[PBEsol] Nb2SrLi2O7 (space group I4/mmm, tetragonal): atomic volume = 11.7 Å³ per atom; vs experiment: volume 11.76 Å³/atom (diffraction)
[PBEsol] FeRhMnHf (space group P4222, tetragonal): atomic volume = 14.1 Å³ per atom
[MS0] PtSrBr6 (space group R-3, rhombohedral): atomic volume = 31.5 Å³ per atom
[PBEsol] AlRu2Nb (space group P4/mmm, tetragonal), -0.5% isotropic strain within the (100) plane: atomic volume = 14.3 Å³ per atom; vs experiment: unstrained AlRu2Nb (Fm-3m): volume 14.43 Å³/atom (diffraction)
[PBEsol] AuRbCs4O2Te (space group P4/mmm, tetragonal): atomic volume = 36.8 Å³ per atom
[SevenNet-l3i5 (machine-learned potential)] Sc6O (space group P-31m, trigonal), -3.6% isotropic strain within the (0001) plane: atomic volume = 19.7 Å³ per atom
[vdW-DF3-opt2] Ga3AuCa (space group I4mm, tetragonal): atomic volume = 19.9 Å³ per atom
[HSE06+D3] C2Cl3N (space group Cmc21, orthorhombic), at a pressure of 3 GPa: atomic volume = 18.0 Å³ per atom
[r2SCAN] V6CrGe (space group Pm-3), at 9 GPa: atomic volume = 12.5 Å³ per atom
[PBEsol] Ta3WTi2C6 (space group P-3m1), -0.5% uniaxial strain along [11-20]: atomic volume = 10.5 Å³ per atom
[r²SCAN+D3(BJ)] C14H4Te12 (space group P-1, triclinic): atomic volume = 20.9 Å³ per atom
[MS0] AuAgNa2Te2 (space group P-6m2, hexagonal): atomic volume = 26.4 Å³ per atom
[r²SCAN+rVV10] Cr7Ge (space group Pm-3): atomic volume = 11.5 Å³ per atom
[PBEsol] AlIn5As4Sb2 (space group Pmm2, orthorhombic): atomic volume = 29.1 Å³ per atom
[PET-OMat-S (machine-learned potential)] WVTa2N4 (space group P3m1, trigonal): atomic volume = 10.2 Å³ per atom
[OFR2] In2ScBaO6 (space group R-3, rhombohedral): atomic volume = 15.3 Å³ per atom
[r2SCAN] OsV5Si2 (space group P-4m2, tetragonal): atomic volume = 12.7 Å³ per atom
[PET-MAD-S 1.6 (machine-learned potential)] W2V5 (space group R-3m, rhombohedral): atomic volume = 14.2 Å³ per atom
[SevenNet-l3i5 (machine-learned potential)] Mo3Si4C7 (space group R3m, rhombohedral), at a pressure of 5 GPa: atomic volume = 11.3 Å³ per atom
[PET-MAD-S 1.6 (machine-learned potential)] CuPd2Hf (space group Pmmn, orthorhombic): atomic volume = 15.2 Å³ per atom
[HSE06] WNi4Al (space group F-43m) (remark: doubtful): atomic volume = 11.9 Å³ per atom
[r2SCAN] Cd2LaAuTe4 (space group P2/m): atomic volume = 29.9 Å³ per atom
[optB88-vdW] Sn3Ge7Si2 (space group Cm, monoclinic): atomic volume = 26.4 Å³ per atom
[SOGGA] Ni5V (space group F-43m, cubic): atomic volume = 10.9 Å³ per atom